crystal	space group	observed	method	volume [Å³/atom]
LiClF	I4/mmm, tetragonal	-	PET-MAD-S 1.6 (machine-learned potential)	15
hexagonal GaTe	-	GaTe (C2/m): volume = 29.94 Å³/atom (diffraction)	rVV10	32
Ca2GeO4	Ama2	Ca2GeO4 (Pnma): volume = 14.46 Å³/atom (295 K, diffraction)	rigid-ion Morse (force field)	14
Li2ZnSnS3Se	P1	-	r2SCAN meta-GGA	22
Cs4Bi3SbN4	Cm	-	PET-OMAD-S (machine-learned potential)	37
Zn$_{2}$HgCd$_{3}$Se$_{6}$	P1, triclinic	-	Stillinger-Weber (force field)	26
Au$_{3}$Y$_{2}$Si	R$\bar{3}$m, rhombohedral	-	HSE06 hybrid DFT	20
Sr2IrPtGe6	Amm2	-	PET-MAD-S 1.6 (machine-learned potential)	20